Simulation summary

| crystal | space group | system | method | result | measured |
|---|---|---|---|---|---|
| In2GaSb3 | P3m1 | - | PBE | lowest q = 0 optical phonon frequency ν_opt (minus sign if imaginary) 29.21 1/cm | - |
| GaAlN2 | P4/mmm | +0.8% biaxial strain in the (001) plane | PBEsol | lowest q = 0 optical phonon frequency ν_opt (minus sign if imaginary) 214.6 1/cm; average electronic part of the relative permittivity 6.569; zero-frequency electronic refractive index (directional average) 2.563; refractive index difference ne − no -0.015 | Al0.5Ga0.5N (alloy, P63mc): electronic permittivity = 4.4 (film, in the basal plane, infrared ellipsometry) |
| hexagonal SnO2 | P6222 | - | PBEsol | lowest q = 0 optical phonon frequency ν_opt (minus sign if imaginary) -91.95 1/cm; average electronic part of the relative permittivity 3.082; zero-frequency electronic refractive index (directional average) 1.756; refractive index difference ne − no 0.022 | SnO2 (P42/mnm): refractive index = 2 (at 589 nm); SnO2 (cassiterite, P42/mnm): size of the birefringence = 0.1 (single crystal, at 589 nm); SnO2 (rutile, P42/mnm): electronic permittivity = 3.92 (low temperature) |
| tetragonal SnTi3S8 | P-4 | - | SevenNet-0 (machine-learned potential) | lowest q = 0 optical phonon frequency ν_opt (minus sign if imaginary) 32.91 1/cm | - |
| Ga5As4Sb | Cm | - | GFN1-xTB (tight binding) | lowest q = 0 optical phonon frequency ν_opt (minus sign if imaginary) 36.87 1/cm | - |
| tetragonal ScYN2 | P4/mmm | - | PBEsol | lowest q = 0 optical phonon frequency ν_opt (minus sign if imaginary) -133.9 1/cm | - |
| trigonal Hg2SeTe | P3m1 | +3% uniaxial strain along [11-20] | Stillinger-Weber (force field) | lowest q = 0 optical phonon frequency ν_opt (minus sign if imaginary) 40.68 1/cm | - |
| C40 CrSi2 | - | +3% uniaxial strain along [0001] | r2SCAN | lowest q = 0 optical phonon frequency ν_opt (minus sign if imaginary) 208.4 1/cm | - |